Sr2TiRuO6 [I4/m, no. 87], ε_biax = +2.4% in the (001) plane
functional: SevenNet-0 (machine-learned potential)
volume: 12.7 Å³ per atom

InCuO [P4322, no. 95], at p = 4.5 GPa
functional: r2SCAN
volume: 16.9 Å³ per atom

ilmenite magnesium metastannate
functional: rigid-ion Morse (force field)
volume: 11.5 Å³ per atom

Mg3Zn2O5 [R-3m, no. 166], +3% [0001] uniaxial strain
functional: rigid-ion Morse (force field)
volume: 9.5 Å³ per atom

Au3Cu [Pm-3m]
functional: r2SCAN
volume: 16.2 Å³ per atom
measured: volume 17.07 Å³/atom (diffraction)

NbCu2 [Fd-3m, no. 227]
functional: PBEsol
volume: 13.3 Å³ per atom

Na4VTeO6 [P-1]
functional: PBE+U
volume: 12.3 Å³ per atom

GST225 [Cm, no. 8], +1.2% [001] uniaxial strain
functional: PBEsol
volume: 30.2 Å³ per atom

Ir5Co3Al8 [Pmmm, no. 47]
functional: PBEsol
volume: 12.6 Å³ per atom

La2Co2O3Se2 [I4/mmm, no. 139], ferromagnetic
functional: PBE
volume: 17.2 Å³ per atom
measured: La2Co2O3Se2 (I4/mmm): volume 16.73 Å³/atom (10 K, diffraction)

SbNbC2 [P63mc, no. 186]
functional: PBEsol
remark: doubtful: it relaxed to a cell whose proportions differ from the given one's by over 8%
volume: 17.9 Å³ per atom

Bi3Sb3Se4S2 [P3m1, no. 156], at p = 3 GPa
functional: rev-vdW-DF2
volume: 26.3 Å³ per atom

Mg4CdO5 [R-3m, no. 166]
functional: MACE-MPA-0 (machine-learned potential)
volume: 10.4 Å³ per atom

Cd4S2SeTe [P3m1, no. 156]
functional: Stillinger-Weber (force field)
volume: 27.6 Å³ per atom

PbSrSn2O6 [P-6m2, no. 187]
functional: LAK
volume: 15.5 Å³ per atom

Fe2Co7Ni [P3m1]
functional: SevenNet-l3i5 (machine-learned potential)
volume: 10.3 Å³ per atom

Al3BN4 [P3m1, no. 156]
functional: PBEsol
volume: 9.4 Å³ per atom

niobium(IV) oxide [C2/m, no. 12], -3% [001] uniaxial strain
functional: PET-OMAD-S (machine-learned potential)
remark: doubtful: it relaxed to a cell whose proportions differ from the given one's by over 8%
volume: 12.9 Å³ per atom
measured: unstrained NbO2 (I41/a): volume 11.59 Å³/atom (diffraction)

Rb2PdAgF6 [I4/mmm]
functional: PET-MAD-S 1.6 (machine-learned potential)
volume: 16.2 Å³ per atom

Rb2ScAgCl6 [P4/mmm, no. 123], +2% [110] uniaxial strain
functional: SevenNet-l3i5 (machine-learned potential)
volume: 29.4 Å³ per atom

Pb2SiSe4 [P21/c, no. 14], ε_biax = -0.75% in the (001) plane
functional: PET-OMAD-S (machine-learned potential)
volume: 27.5 Å³ per atom
measured: unstrained Pb2SiSe4 (P21/c): volume 27.97 Å³/atom (diffraction)

V3MoSe8 [P-6m2, no. 187]
functional: rVV10
volume: 21.1 Å³ per atom

AlB4As5 [R3m, no. 160]
functional: GFN1-xTB (tight binding)
volume: 14.6 Å³ per atom

Ru4Co3Ni [P4/mmm]
functional: PBE
volume: 12.5 Å³ per atom